Hf4CN3 in Cmmm, orthorhombic by PET-OMAD-S (machine-learned potential) -> cell volume per atom 11.6 A^3/atom
Fe3Co2 in Fmmm, orthorhombic by PBEsol -> cell volume per atom 11.0 A^3/atom
TiCd in P4/nmm by PBEsol -> cell volume per atom 18.2 A^3/atom; vs observed: volume = 18.88 Å³/atom (diffraction)
CuPt in P4/mmm, tetragonal by RPBE -> cell volume per atom 14.3 A^3/atom
Ga3AlN4 in Cm, monoclinic by GFN1-xTB (tight binding) -> cell volume per atom 12.8 A^3/atom
ZrSnO4 in Cmmm, orthorhombic by PBEsol -> cell volume per atom 12.5 A^3/atom
SnGe4CSi14 in P1 by MACE-MPA-0 (machine-learned potential) -> cell volume per atom 20.5 A^3/atom
SiS2 in Pa-3, cubic by PBEsol -> cell volume per atom 15.4 A^3/atom; vs observed: SiS2 (I-42d): volume = 21.34 Å³/atom (diffraction)
ScGaBi2O6 in R3, rhombohedral by WC -> cell volume per atom 12.9 A^3/atom
graphite (C) in P63/mmc, hexagonal by r2SCAN+rVV10 -> cell volume per atom 8.6 A^3/atom; vs observed: volume = 8.82 Å³/atom (diffraction)
SrCaTi2O6 in I-42m by PBEsol -> cell volume per atom 11.4 A^3/atom
BaPbSn2O6 in Fm-3m, cubic by MACE-MPA-0 (machine-learned potential) -> cell volume per atom 14.3 A^3/atom
BaCaZrHfO6 in F-43m by PET-MAD-S 1.6 (machine-learned potential) -> cell volume per atom 14.2 A^3/atom
Cd3SSe2 in P-3m1, trigonal by PBEsol -> cell volume per atom 21.5 A^3/atom
Cs3Sn2PbI9 in P-3m1, trigonal by r2SCAN -> cell volume per atom 49.1 A^3/atom
NbMo3Se8 in Pmm2, orthorhombic by r2SCAN+D3(BJ) -> cell volume per atom 20.8 A^3/atom